Q: What does DFT (r2SCAN) give for NiPd5Si3 (space group I-4m2, #119)?
A: The volume is 14.8 A^3/atom.

Task: estimate the DFT (r2SCAN) result for ordered W0.25Mo0.75O2 (space group Immm, #71).
Answer: calculated band gap 0.00 eV

Task: estimate the r2SCAN+rVV10 result for MgCd3SSe3 (space group P3m1) (-3% biaxial strain in the (0001) plane).
Answer: reciprocal of the direction-averaged inverse hole effective mass 0.364 m_e, energy relative to the unstrained structure 14.06 meV per atom and half-trace of the in-plane stress tensor (compression negative) -2.712 GPa

Q: What does PBEsol+D3(BJ) give for ordered In0.6Ga0.4As (space group C2, #5) (+2.4% equibiaxial strain in (100), other strain components zero)?
A: The calculated band gap is 0.00 eV.

Q: What does DFT-PBEsol give for Ru2FeAl (space group Fm-3m, #225) (-1.6% equibiaxial strain in (110)) (remark: not the ground state)?
A: The D_calc is 9.425 g cm⁻³, the average nearest-neighbor distance ⟨dNN⟩ is 2.512 Å, the shortest Al–neighbor distance in the first coordination shell is 2.515 Å, the maximum first-shell bond length around aluminum is 2.557 Å and the εzz (z normal to the (110) plane) is 1.090 %.

Experimentally, Pb2GeSe4 (α, monoclinic) has a band gap of 1.42 eV.
Task: estimate the hybrid DFT (HSE06) result for Pb2GeSe4 (space group P21/m).
Answer: calculated band gap 1.45 eV

Task: estimate the PET-OMAD-S (machine-learned potential) result for ScPb2TaO6 (space group I4/m, #87) (pressure: 6 GPa).
Answer: enthalpy with the Fm-3m phase taken as zero -20.03 meV per atom

Q: What does hybrid DFT (HSE06) give for CdPb3Zn4Se8 (space group P3m1, #156) (same cell size and shape as CdHg3Zn4Se8)?
A: The calculated lowest direct bandgap is 1.633 eV.

Task: estimate the hybrid DFT (HSE06) result for TiRhCoGe (space group R3m, #160) (+1.6% equibiaxial strain in (0001)).
Answer: calculated band gap 0.85 eV

Q: What does DFT (LDA) give for TiOCl (space group Pmmn, #59) (remark: doubtful: the average over energy may be far from the value at the Fermi level itself, and can even change the other way)?
A: The N(E) within ~0.2 eV of EF is 0.520 states/eV per atom.

Task: estimate the hybrid DFT (HSE06) result for Mg3Y3PtCu2 (space group P-62m) (at 2 GPa).
Answer: N(E) within ~0.2 eV of EF 0.750 states/eV per atom

Task: estimate the hybrid DFT (HSE06) result for SrCu2O2 (space group I4_1/amd, #141) (+1% equibiaxial strain in (100)).
Answer: CBM effective mass 0.36 m_e

When Cu2HgSnS4 (I-42m) is measured, the band gap is 0.83 eV (powder, UV/Vis/NIR diffuse reflectance).
Task: estimate the DFT-PBEsol result for Cu2HgSnS4 (space group Fmm2).
Answer: calculated band gap 0.00 eV

Task: estimate the hybrid DFT (HSE06) result for Rh8Cu (space group I4/mmm, #139).
Answer: formation energy per atom 0.07 eV per atom

Task: estimate the rev-vdW-DF2 result for NiSb4Te7 (space group P-3m1, #164) (pressure: 4 GPa) (remark: doubtful: the average over energy may be far from the value at the Fermi level itself, and can even change the other way).
Answer: N(E) within ~0.4 eV of EF 0.464 states/eV per atom

Task: estimate the rev-vdW-DF2 result for HfNiGa (space group P-62m, #189).
Answer: N(E) within ~0.2 eV of EF 0.327 states/eV per atom

Q: What does DFT (LDA) give for CoVO4 (space group Cmmm, #65)?
A: The N(E) within ~0.2 eV of EF is 0.525 states/eV per atom.

Q: What does BEEF-vdW give for TiNbMo5 (space group Fmm2, #42)?
A: The volume is 16.2 A^3/atom.

Q: What does DFT (r2SCAN) give for Ti4NiAg (space group P4/mmm, #123)?
A: The volume is 15.8 A^3/atom.

Q: What does PET-MAD-S 1.6 (machine-learned potential) give for Ti4CN3 (space group Cmmm, #65)?
A: The formation energy per atom is -1.79 eV per atom.

Task: estimate the MACE-MPA-0 (machine-learned potential) result for RhCo6Pt (space group P4/mmm, #123) (-4.5% equibiaxial strain in (100)).
Answer: volume 11.6 A^3/atom

Q: What does B3LYP give for Ag2MgSiTe4 (space group I-4)?
A: The calculated lowest direct bandgap is 2.079 eV.

Task: estimate the hybrid DFT (HSE06) result for Zr2WAu (space group P4/mmm).
Answer: N(E) within ~0.2 eV of EF 0.542 states/eV per atom and ⟨vF⟩ 6.020 10⁵ m/s

Q: What does WC give for Mn2FePd6 (space group Fmmm, #69) (remark: not the ground state)?
A: The N(E) within ~0.2 eV of EF is 0.845 states/eV per atom, the electron spin polarization in an energy window around EF is -28.18 % and the largest single-site spin moment (m_max) is 3.631 μB.

Q: What does DFT (r2SCAN) give for NiGaF5 (space group Immm, #71)?
A: The magnetic moment is 0.29 μ_B/atom.

Q: What does DD-r2SCANH give for Sc2GeO5 (space group C2/c, #15) (+2% [010] uniaxial strain)?
A: The calculated lowest direct bandgap is 7.417 eV.

Q: What does DFT-PBEsol give for PuFe2Si2 (space group I4/mmm, #139) (remark: not the ground state)?
A: The D_calc is 9.507 g cm⁻³, the average nearest-neighbor distance ⟨dNN⟩ is 2.403 Å, the lattice constant a is 3.902 Å, the c lattice constant is 9.452 Å and the mean distance between the iron site and the 4 closest atoms is 2.247 Å.

Q: What does HSE03 give for Ca2SmIr (space group Cmcm, #63)?
A: The volume is 31.3 A^3/atom.

Task: estimate the hybrid DFT (HSE06) result for Mn2Al (space group I4/mmm).
Answer: C13 167.2 GPa, C33 347.6 GPa, C44 177.5 GPa, Hill-averaged Poisson ratio 0.225, polycrystalline longitudinal sound velocity 7.694 km s⁻¹ and vt (polycrystal) 4.583 km s⁻¹

Q: What does PET-OMAD-S (machine-learned potential) give for SrAg2GeS2Se2 (space group P1) (P1 order with 56% unlike pairs)?
A: The formation energy per atom is -0.71 eV per atom.

Task: estimate the SevenNet-0 (machine-learned potential) result for Ga7As6Sb (space group R3m, #160).
Answer: formation energy per atom -0.31 eV per atom

Task: estimate the SevenNet-l3i5 (machine-learned potential) result for Y2SnC (space group P6_3/mmc, #194).
Answer: formation energy per atom -0.60 eV per atom